First-principles data

1. Ca3Ga3Si2SbO14 (P321), +3% biaxial strain in the (0001) plane, other dimensions held: DD-RSH-CAM computed band gap 6.95 eV
2. GaIn7Te3Se5 (P3m1), +3% biaxial strain in the (0001) plane: rev-vdW-DF2 (remark: doubtful: the gap is so narrow that the bands may be crossed or inverted) computed band gap 0.09 eV
3. Ag2BaAs2 (I4/mmm), at 4 GPa: DFT (LDA) density of states within about 0.2 eV of the Fermi level 0.390 states/eV per atom
4. YInCu2Te4 (P2/m): DFT (r2SCAN) energy of formation -0.62 eV/atom
5. Sn2ZrSe6 (P-3m1): HSE06+D3(BJ) computed smallest direct gap 1.606 eV
6. PbHgTe2 (Amm2): hybrid DFT (HSE06) computed band gap 0.00 eV
7. strontium hafnate (SrHfO3) (P63mc), at 15 GPa: HSEsol computed smallest direct gap 3.853 eV; vs measured: SrHfO3 (Pnma): band gap 6.1 eV (film, spectroscopic ellipsometry)
8. Co2NiCuAl4 (Amm2): r2SCAN+rVV10 computed band gap 0.00 eV
9. phenacite-type germanium nitride, +1% biaxial strain in the (11-20) plane: DFT (r2SCAN) mean electron mass 0.25 m_e
10. Ti4CdSiC2 (P-6m2): PET-OMAD-S (machine-learned potential) (remark: without LO-TO splitting) top optical phonon 658 cm-1
11. indium(III) telluride (In2Te3) (F-43m): vdW-DF-C09 volume 35.0 Å³/atom; vs measured: volume 35.18 Å³/atom (diffraction)
12. scheelite-type KTcO4 (I41/a), -0.8% biaxial strain in the (001) plane: DFT-PBEsol lowest optical phonon at the zone centre (negative if imaginary) 63.02 cm⁻¹, mean electronic relative permittivity 2.840, long-wavelength refractive index (mean over directions) 1.685, birefringence (extraordinary less ordinary index) 0.048
13. Al2TeSe (P-6m2): rev-vdW-DF2 energy of formation -0.53 eV/atom
14. NbCuO3 (P21/c), +0.8% biaxial strain in the (100) plane: hybrid DFT (HSE06) onset of strong absorption (10 per μm) 2.275 eV, reflectance at 589 nm 29.35 %, refractive index at 589 nm 3.358, extinction coefficient at 589 nm 0.143, refractive index at 193 nm 2.602, extinction coefficient at 193 nm 1.169
15. TaFeSr2O6 (Fm-3m): SCAN largest spin moment on one atom 4.156 μB
16. C6H8N2O2 (P21/c): r2SCAN+D3(BJ) lattice constant a 3.953 Å, lattice constant b 8.888 Å, lattice constant c 8.824 Å, density 1.534 g/cm³, mean distance to the nearest neighbour 1.163 Å, β of the conventional cell 101.8 °; vs measured: a = 3.997, b = 8.918, c = 8.925 Å (single crystal, 173 K, single-crystal X-ray diffraction, on the paper's own axes)